Calculated properties

CdZnS2 [P3m1, trigonal], ε_biax = +0.5% in the (0001) plane by DFT-PBEsol (remark: doubtful) → static dielectric constant 9.6
Mo2SSe2Te [P3m1], +0.5% biaxial strain in the (0001) plane by PBE+D3(BJ) → lowest optical phonon at the zone centre (negative if imaginary) 31.17 cm⁻¹
GeScSbTe4 [R3m, rhombohedral], ε_biax = +0.8% in the (0001) plane by rev-vdW-DF2 → lattice constant a 4.220 Å, lattice constant c 41.14 Å, density 5.887 g/cm³, mean distance to the nearest neighbour 2.921 Å, shortest distance from Te to its first shell of neighbours 2.845 Å, longest distance from Te to its first shell of neighbours 3.303 Å
NbMoSSe3 [P3m1, trigonal] by DFT-PBE (remark: doubtful: it includes the strain energy of another functional's geometry) → formation energy -0.80 eV/atom
Cd7ZnS8 [P3m1, trigonal] by PBE+D3(BJ) (remark: doubtful: it includes the strain energy of another functional's geometry) → formation energy -0.74 eV/atom
Rb3NbO8 [I-42m, tetragonal] by HSE06@PBE → computed band gap 5.10 eV
chalcopyrite ZnSiAs2, ε_biax = -2% in the (100) plane by DFT-PBEsol → hole mass (harmonic mean over directions) 0.151 m_e, energy relative to the unstrained cell 7.457 meV/atom
RuFe [Pm-3m, cubic] by DFT-PBE → lattice constant a 2.955 Å, density 10.10 g/cm³, mean distance to the nearest neighbour 2.559 Å
CsCl-type CaHg [Pm-3m] by PBE+D3 → volume 26.4 Å³/atom
Ti3Co3Ge2Si [P-62m, hexagonal] by DFT-PBEsol → formation energy -0.75 eV/atom
HfZr2O6 [I4/mmm, tetragonal] by DFT-PBE → mean electron effective mass 0.82 m_e
AlB3N4 [Imm2], at 6 GPa by rev-vdW-DF2 → volume 8.9 Å³/atom
SnMgO2 [P4mm, tetragonal] by DFT (LDA) → volume 16.4 Å³/atom
YLuAl2O6 [P-3m1, trigonal], ε_biax = -3.6% in the (0001) plane by DFT-PBEsol (remark: without LO-TO splitting) → highest zone-center phonon frequency 801 cm-1
Ta [Im-3m, cubic], uniaxially strained by +0.8% along [110] by MS2 → computed band gap 0.00 eV; vs experiment: unstrained Ta (Im-3m): band gap 0 eV (a metal, no gap)
TiGe3O8 [C2/m, monoclinic], ε_biax = -1% in the (010) plane by rigid-ion Morse (force field) → energy relative to the unstrained cell 2.993 meV/atom, mean in-plane stress, positive in tension -5.057 GPa